Calculations on Bi2O2Se (space group No. 139) (+4.5% strain applied along the [001] axis) with LDA (remark: without LO-TO splitting) yield a top zone-centre optical mode of 440 cm^-1.
With PBE, we obtain for Sc2GeSiO7 (space group No. 8) (remark: without LO-TO splitting) a top zone-centre optical mode of 1053 cm^-1.
Calculations on SnSi7C8 (space group No. 156) with PBE (remark: without LO-TO splitting) yield a top zone-centre optical mode of 918 cm^-1.
In the lab, unstrained Se (chain-structured selenium, P3121) shows a highest zone-centre phonon of 236 cm⁻¹ (powder, Raman spectroscopy). With r2SCAN+rVV10, we obtain for Se (space group No. 152) (-3% equibiaxial strain in (0001)) (remark: without LO-TO splitting) a top zone-centre optical mode of 220 cm^-1.